Calculated properties

| compound | space group | case | functional | remark | result |
|---|---|---|---|---|---|
| ScHf | P-6m2 | (0001) surface | r2SCAN meta-GGA | - | surface energy 1.7 J/m^2 |
| Ca4Cu3Ga | Pmc21 | (010) surface | r2SCAN meta-GGA | - | surface energy 0.8 J/m^2 |
| BaO6 | C2/m | - | r2SCAN+rVV10 | - | ρ_calc 3.79 g/cm3; E_coh 3.60 eV/atom |
| CaMg4Te5 | R-3m | - | r2SCAN+rVV10 | - | formation energy from the elements -1.2 eV/atom |
| CuAl2-type dichromium boride | - | pH: 7 | a Pourbaix diagram (r2SCAN, with tabulated energies of ions and oxides) | - | energy above the Pourbaix hull at pH = 7 and E = 0.6 V 3.79 eV/atom; atomic fraction lost to dissolution or gas evolution at pH 7 and 0.6 V (excluding O and H) 33 %; Pilling–Bedworth ratio for the O-containing solids formed at pH 7 and 0.6 V 1.7 |
| orthorhombic vanadium ruthenium boride (V2RuB2) | Pmmn | (001) surface | RPBE | - | RPBE molecular adsorption energy of N2 -0.79 eV |
| CeGeAsO6 | P312 | - | r2SCAN meta-GGA | the magnetic order is undecided | maximum magnetic moment on an individual atom 0.96 μ_B; magnetic polarization J 0.11 T; energy change from FM to the most stable non-FM ordering 0.0 meV per magnetic atom |
| cubic samarium ruthenium germanide (Sm3Ru4Ge13) | Pm-3n | compare: mixture | LDA against the same mixture | - | formation energy with respect to competing phases (LDA) 8 meV per atom |
| orthorhombic B5CN4 | Pmma | (013) surface | DFT (PBEsol) | - | electron work function 4.3 eV |
| tetragonal Na4Li3Ba8AgTe8F8 | P-42m | - | r2SCAN+rVV10 | - | formation energy from the elements -2.5 eV/atom |
| triclinic Ba7Ca8Ni(O2)16 | P1 | - | PBE0 | - | formation energy from the elements -1.8 eV/atom |
| monoclinic titanium carbide (Ti6C5) | C2/m | - | r2SCAN meta-GGA | - | ρ_calc 4.72 g/cm3; ΔE vs. competing phases -23 meV per atom; E_coh 7.00 eV/atom; density of states at the Fermi level 0.27 per eV per atom |